Computed values

formula & space group & system & measured & functional & remark & result \\
\hline
TeMoO6 & P4/mbm & - & - & DFT (LDA) & doubtful: the gap is so narrow that the bands may be inverted & hole mass (harmonic mean over directions) 1.657 m_e \\
CdO & F-43m & -1.5% biaxial strain in the (001) plane & unstrained CdO (rocksalt, Fm-3m): highest zone-centre phonon = 262 cm⁻¹ (infrared measurements) & DFT (PBEsol) & without LO-TO splitting & highest zone-center phonon 354 cm-1 \\
wurtzite InN & P63mc & - & C12 = 104 GPa (298 K); InN (P63mc): C11 = 225 GPa (film, grazing-incidence inelastic x-ray scattering), C13 = 108 GPa (film, grazing-incidence inelastic x-ray scattering), C33 = 265 GPa (film, grazing-incidence inelastic x-ray scattering) & DFT (LDA) & doubtful & shear modulus (Hill average) 55.62 GPa; Young's modulus (Hill average) 147.9 GPa; elastic constant C11 225.6 GPa; elastic constant C12 115.0 GPa; elastic constant C13 94.92 GPa; elastic constant C33 239.1 GPa \\
orthorhombic manganese iron phosphide (MnFeP$_2$) & No. 26 & - & - & PET-OMat-S (machine-learned potential) & - & volume 11.6 Å³/atom \\
SiSn & R3m & -1% biaxial strain in the (0001) plane & - & SCAN & - & hole mass (harmonic mean over directions) 0.135 m_e \\
tetragonal AuSbS$_2$ & No. 99 & -1.2% [110] uniaxial strain & - & PBE+D3(BJ) & - & density of states within about 0.2 eV of the Fermi level 0.230 states/eV per atom; mean Fermi velocity 10.44 10⁵ m/s; energy relative to the unstrained cell 1.265 meV/atom; uniaxial stress, positive in tension -1.592 GPa \\
tetragonal RhCoAl$_2$ intermetallic & No. 123 & - & - & DFT (PBEsol) & - & density of states within about 0.2 eV of the Fermi level 0.370 states/eV per atom; mean Fermi velocity 3.442 10⁵ m/s; spin polarisation near the Fermi level 17.85 %; largest spin moment on one atom 0.214 μB \\
hexagonal GeSb$_4$Te$_7$ & - & -1% [0001] uniaxial strain & - & rev-vdW-DF2 & - & volume 31.5 Å³/atom \\
tetragonal barium manganese antimonide (BaMnSb$_2$) & No. 139 & +0.75% [110] uniaxial strain & BaMnSb2 (I4/mmm): ordered moment = 3.95 μB (for Mn, at 4 K, by neutron diffraction, on a single crystal) & DFT (r2SCAN) & - & largest spin moment on one atom 4.158 μB; energy relative to the unstrained cell 0.302 meV/atom; uniaxial stress, positive in tension 0.457 GPa \\
hexagonal tantalum lead selenide (TaPbSe$_2$) & No. 187 & - & - & rev-vdW-DF2 & - & formation energy -0.67 eV/atom \\
BeSe & P42/mnm & - & BeSe (zincblende, F-43m): smallest direct gap = 5.5 eV (direct gap at zone centre) & DFT (PBE) & - & theoretical smallest direct gap 3.419 eV \\
In₄TeSeS₂ & - & free-standing 2D crystal, +1% uniaxial strain in its plane, at right angles to a shortest lattice vector & - & HSE06@PBE & doubtful & electron affinity 4.27 eV \\